Formula, Space group, Method, Result, experiment
SrPt, Fm3̄m, HSE06, calculated direct band gap 0.41 eV, -
cubic perovskite RbHgF₃, -, HSE06, calculated direct band gap 5.28 eV, -
CsLiCdSe₂, I4̄m2, HSE06, calculated direct band gap 2.63 eV, -
KCdAs, P4/nmm, HSE06, calculated direct band gap 0.89 eV, -
Li₂Cu₂O₃, Immm, HSE06, calculated direct band gap 3.97 eV; density 4.12 g/cc, -
Sr₂Sb₂O₂S₃, C2/m, HSE06, calculated direct band gap 1.75 eV, "Sr2Sb2O2S3 (P21/c): band gap = 2.44 eV (powder, diffuse reflectance)"
PbSbO2I, C2/m, HSE06, calculated direct band gap 2.54 eV, "PbSbO2I (alloy, I4/mmm): band gap = 2.48 eV (UV/Vis diffuse reflectance)"
KNbF₆ (potassium hexafluoroniobate(V)), P3̄1c, HSE06, calculated direct band gap 7.76 eV, -